Calculated properties

Crystal	Symmetry	System	lab value	Method	Remark	Result
hexagonal PdCu₇Sr₈	P6̄m2	far configuration	-	DFT-PBEsol	-	average DOS within approximately ±0.4 eV of the Fermi level 0.596 states/eV per atom
hexagonal NbTaCAs	P6̄m2	gallium dopant on an arsenic site (next to 6 Nb), 1 in every 8 substituted	-	r2SCAN+rVV10	-	average DOS within approximately ±0.4 eV of the Fermi level 0.301 states/eV per atom
SrYPb6	Fm-3m	Ag substituting for Pb, 1 in 24	-	DFT-PBEsol	-	average DOS within approximately ±0.4 eV of the Fermi level 0.433 states/eV per atom
MnPtNi2	P4/mmm	neutral O interstitial, 32-atom cell	-	DFT-r2SCAN	-	average DOS within approximately ±0.4 eV of the Fermi level 0.617 states/eV per atom; degree of spin polarisation around EF -25.02 %
Zr5Ge3O	P63/mcm	-	-	DFT-PBEsol	-	average DOS within approximately ±0.4 eV of the Fermi level 0.435 states/eV per atom
orthorhombic Al₃Co	Cmcm	neutral boron at an interstitial site, 24 atoms per supercell	-	HISS	-	average DOS within approximately ±0.4 eV of the Fermi level 0.222 states/eV per atom
U2Co3Si	P63/mmc	Ni substituting for Co, 16.7% Ni	-	DFT (LDA)	-	average DOS within approximately ±0.4 eV of the Fermi level 1.570 states/eV per atom
monoclinic IrVO₅	C2/c	-	-	r2SCAN+D3(BJ)	-	average DOS within approximately ±0.4 eV of the Fermi level 0.400 states/eV per atom
tetragonal Fe₂MnScC	P4/mmm	neutral hydrogen at an interstitial site, 40 atoms per supercell	-	v2-sregTM	-	average DOS within approximately ±0.4 eV of the Fermi level 0.486 states/eV per atom; cell spin magnetic moment 0.010 μ_B; maximum spin magnetic moment on a single atom 2.027 μ_B
orthorhombic In₄NP₂As	Pmm2	carbon dopant on a nitrogen site, 1 in every 4 substituted	-	DFT-PBEsol	-	average DOS within approximately ±0.4 eV of the Fermi level 0.172 states/eV per atom
Pt3Pd7	P-1	-	-	optB88-vdW	-	average DOS within approximately ±0.4 eV of the Fermi level 1.649 states/eV per atom
cubic InPd₃	Pm3̄m	-	-	rev-vdW-DF2	-	average DOS within approximately ±0.4 eV of the Fermi level 0.755 states/eV per atom
Sn2GeSi2	Imm2	In substituting for Si (site 4 of 4), 12.5% In	-	SCAN	-	average DOS within approximately ±0.4 eV of the Fermi level 0.136 states/eV per atom
tetragonal Pt₅MgAs	P4/mmm	antimony dopant on an arsenic site, 1 in every 4 substituted	-	vdW-DF	-	average DOS within approximately ±0.4 eV of the Fermi level 0.451 states/eV per atom
monoclinic Sc₂LaMg₉	C2/m	-	-	r2SCAN+D3(BJ)	-	average DOS within approximately ±0.4 eV of the Fermi level 0.830 states/eV per atom
monoclinic TiZrSb₂	P2₁	neutral zirconium antisite on the antimony site (next to 6 Sb, 3 Ti and 4 Zr), 32 atoms per supercell	-	DFT-r2SCAN	-	average DOS within approximately ±0.4 eV of the Fermi level 0.621 states/eV per atom
monoclinic Zr₇C₃N₄	Cm	fluorine dopant on a nitrogen site (site 2 of 4), 1 in every 12 substituted	-	DFT-r2SCAN	-	average DOS within approximately ±0.4 eV of the Fermi level 0.248 states/eV per atom
Ca3Ir2Ga	R-3c	Ge substituting for Ga, 1 in 4	-	rev-vdW-DF2	-	average DOS within approximately ±0.4 eV of the Fermi level 0.522 states/eV per atom
monoclinic ScBa₂P₂	C2/c	arsenic dopant on a phosphorus site, 1 in every 12 substituted	-	DFT-HSE06	-	average DOS within approximately ±0.4 eV of the Fermi level 0.533 states/eV per atom
Fe3Ge	Fm-3m	-	Fe3Ge (Pm-3m): ordered moment 2.2 μB (for Fe, magnetization and Mossbauer spectroscopy)	DFT-r2SCAN	-	average DOS within approximately ±0.4 eV of the Fermi level 0.787 states/eV per atom; degree of spin polarisation around EF -50.92 %; maximum spin magnetic moment on a single atom 2.707 μ_B
Mg2Sc6CO	Fm-3m	neutral C vacancy, 40-atom cell	-	DFT (LDA)	doubtful: the average over energy may be far from the value at the Fermi level itself, and can even change the other way	average DOS within approximately ±0.4 eV of the Fermi level 0.989 states/eV per atom
hexagonal GaNb₄C₃	P6₃/mmc	-	-	DFT-r2SCAN	-	average DOS within approximately ±0.4 eV of the Fermi level 0.294 states/eV per atom
monoclinic La₆NSe₃S₂	C2/m	-	-	BEEF-vdW	-	average DOS within approximately ±0.4 eV of the Fermi level 0.517 states/eV per atom
MnAl2Si	P63/mmc	Sn substituting for Al, 1 in 16	-	DFT-HSE06	-	average DOS within approximately ±0.4 eV of the Fermi level 0.278 states/eV per atom